Computed values

formula & space group & case & lab value & method & remark & result \\
\hline
tantalum niobium vanadium nitride (TaNbV₂N₄) & #25 & - & - & MACE-MPA-0 (machine-learned potential) & without LO-TO splitting & top zone-centre optical mode 608 1/cm \\
LuPd2Sn & Fm-3m & - & band gap 0 eV (BiF3 type, a metal, no gap) & OFR2 & - & calculated energy gap 0.00 eV \\
Cu₂HgSnSTe₃ & #8 & under 3 GPa & - & GGA-PBEsol & without LO-TO splitting & top zone-centre optical mode 313 1/cm \\
lutetium tantalum phosphide (LuTaP₂) & #194 & - & - & r²SCAN & - & calculated density 9.677 g/cm3; mean distance to the closest neighbouring atom 2.584 Å; lattice parameter a 3.625 Å; lattice constant c 12.60 Å; mean distance between the phosphorus site and the 6 closest atoms 2.621 Å \\
ZrCuGa₅ intermetallic & #123 & - & - & LDA & - & average DOS within approximately ±0.2 eV of the Fermi level 0.376 states/eV per atom \\
scandium hafnium selenide (Sc₂HfSe₄) & #65 & - & - & r²SCAN & - & calculated density 6.162 g/cm3; mean distance to the closest neighbouring atom 2.692 Å; lattice parameter a 7.750 Å; lattice parameter b 10.72 Å; lattice constant c 3.790 Å; mean distance between the Se site and its first-shell neighbors 2.704 Å \\
Au₅Cu intermetallic & #164 & - & - & optPBE-vdW & - & volume 17.4 Å³/atom \\
YVOSe2 & C2/m & at 2.5 GPa & - & r2SCAN+D3(BJ) & - & magnetization M 0.40 Bohr magnetons per atom \\
PdSiTe & #216 & - & - & GGA-PBEsol & without LO-TO splitting & top zone-centre optical mode 164 1/cm \\
HfMg₅ intermetallic & #65 & - & - & LDA & doubtful: it includes the strain energy of another functional's geometry & ΔHf 0.12 eV/atom \\
vanadium iron antimonide (VFeSb) & #194 & uniaxial strain ε = -3% along [11̄00] & - & MS-PBEl & doubtful & magnetization M 0.51 Bohr magnetons per atom \\
potassium bismuth selenide (K₃BiSe₄) & #65 & - & - & HSE & - & ΔHf -0.66 eV/atom \\
TiW₃ intermetallic & #123 & - & - & HSE & - & average DOS within approximately ±0.2 eV of the Fermi level 0.589 states/eV per atom; average vF 6.595 10⁵ m/s \\
barium zirconium nitride (BaZrN₂) & #129 & under 4 GPa & BaZrN2 (P4/nmm) at ambient pressure: smallest direct gap 1.99 eV (298 K, diffuse reflectance) & DD-PBE0 & - & calculated smallest direct gap 2.000 eV \\
Ru2InSn & P4/mmm & - & - & GGA-PBEsol & - & bulk modulus K 191 GPa \\
CsRbAl2S4 & C2 & -3% uniaxial strain along [010] & - & GGA-PBEsol & - & wavenumber of the lowest-lying optical phonon at the Brillouin zone centre (negative if imaginary) 30.88 1/cm; average high-frequency dielectric constant 3.628; mean long-wavelength refractive index 1.905 \\